monoclinic Ag₂In₂GeSe₆ (space group Cc) / r²SCAN+D3 / average volume per atom: 26.1 Å³ per atom [measured: volume 25.76 Å³/atom (diffraction)]
Ba2V4Te3O18 (space group C2/c) / vdW-DF2 / lattice parameter along the a axis: 20.748 Å / lattice constant b: 5.800 Å / lattice constant c: 15.005 Å / beta: 99.18 degrees
cubic LiZnN (space group F4̄3m) / B3LYP / computed energy gap: 2.14 eV [measured: band gap 1.98 eV (photoacoustic spectroscopy)]
beta-FeSi₂ / revPBE+D3 / formation enthalpy: -0.64 eV per atom [measured: formation enthalpy -0.28042 eV/atom]
rhombohedral Na₂SrGeS₄ (space group R3c), based on the r2SCAN crystal structure / LAK / computed E_g^dir: 3.45 eV [measured: band gap 3.8 eV (powder, optical absorption edge)]
monoclinic Tl₂Te₃ (space group Cc) / HSE06+D3 / computed energy gap: 0.62 eV [measured: Tl2Te3 (C2/c): band gap 0.68 eV]
1:2 ordered perovskite Ba₃MgTa₂O₉ / PBE0 / ε(0): 28.7 [measured: static permittivity 25.2 (complex perovskite, ceramic, at microwave frequency, reverse microemulsion powder route)]
c-Zr3N4 (space group I-43d) / revPBE+D3 / lattice parameter along the a axis: 6.697 Å [measured: a = 6.74 Å (powder)]
hcp Zn (space group P6₃/mmc) / r2SCAN / average volume per atom: 14.3 Å³ per atom [measured: volume 15.21 Å³/atom (diffraction)]
monoclinic CrCl₃ / RPBE / average volume per atom: 29.8 Å³ per atom [measured: CrCl3 (P3212): volume 22.60 Å³/atom (diffraction)]
cubic HgTe (space group F4̄3m) / rev-vdW-DF2 / computed energy gap: 0.00 eV [measured: band gap 0 eV (a semimetal, at an unstated temperature)]
roquesite (CuInS₂) / rVV10 / formation enthalpy: -0.52 eV per atom [measured: formation enthalpy -222 kJ/mol (give or take 0.034, from 902 to 1,110 K, by Knudsen-cell mass spectrometry)]
cubic BaB₆ (space group Pm3̄m) / r2SCAN / elastic constant C33: 397 GPa / elastic constant C44: 115 GPa / elastic constant C66: 115 GPa
cubic YAg (space group Pm3̄m) / r²SCAN+D4 / average volume per atom: 23.6 Å³ per atom [measured: volume 23.52 Å³/atom (diffraction)]
A15 V3Si (space group Pm-3n) / r²SCAN+D3 / elastic constant C33: 351 GPa / elastic constant C44: 84.3 GPa / elastic constant C66: 84.3 GPa [measured: C44 81 GPa (300 K)]
orthorhombic BiO(IO₃) (space group Pca2₁) / PBE / computed energy gap: 2.47 eV [measured: optical gap 3.13 eV (orthorhombic, powder, 298 K, indirect, UV-vis diffuse reflectance)]